Formula	Symmetry	Case	Method	Remark	Result	experiment
tetragonal MnPd₂PtNi₄	#123	-	PBEsol+DMFT	-	long-time d-shell moment in the paramagnet (maximum over sites) 3.838 μB; maximum equal-time d-shell moment 3.949 μB	-
SrCaCu2O4	I4/mmm	-	HSE12	-	calculated bandgap energy 0.00 eV	-
rhombohedral ZrSe₂	#166	-	HSE06+D3(BJ)	doubtful: it includes the strain energy of another functional's geometry	E_f -1.52 eV per atom	-
monoclinic Ag₄Ge₂S₄TeSe	#8	-2% biaxial strain in the (001) plane	PET-MAD-S 1.6 (machine-learned potential)	-	cell volume per atom 24.0 A^3/atom	-
orthorhombic Si₂N₂O	#36	-	DFT-HSE06	-	longest O–neighbour distance in the first coordination sphere 1.622 Å	-
trigonal Ge₃Sn₈C	#156	-	v2-sregTM	-	N(E) within ~0.4 eV of EF 0.163 states/eV per atom	-
ZrSiTe	-	2D sheet, +1% uniaxial strain along a shortest lattice vector	CHGNet 0.3.0 (machine-learned potential)	without LO-TO splitting	highest Γ-point phonon frequency 301 cm⁻¹	-
tetragonal ScPtSi	#109	on the lattice of GdPtSi	LDA+U+SOC	-	N(E) within ~0.2 eV of EF 0.698 states/eV per atom	-
orthorhombic MgSiN₂	-	+0.8% uniaxial strain along [001]	DFT-PBEsol	-	calculated smallest direct gap 4.423 eV	MgSiN2 (Pna21): smallest direct gap = 6.35 eV (film, optical transmittance)
TiPd2NiGe2	P-4m2	on the lattice of ZrPd2NiGe2	DFT-PBEsol	-	calculated bandgap energy 0.00 eV	-
HgCu8	I4/mmm	-	GFN1-xTB (tight binding)	-	Hill shear modulus 11.06 GPa; VRH-averaged elastic modulus E 30.60 GPa; elastic modulus C11 60.44 GPa; elastic modulus C12 29.19 GPa; elastic modulus C13 37.08 GPa; elastic modulus C33 68.62 GPa	-
tetragonal KV₂S₂O	#123	-	DFT-PBEsol	-	cell volume per atom 17.2 A^3/atom	-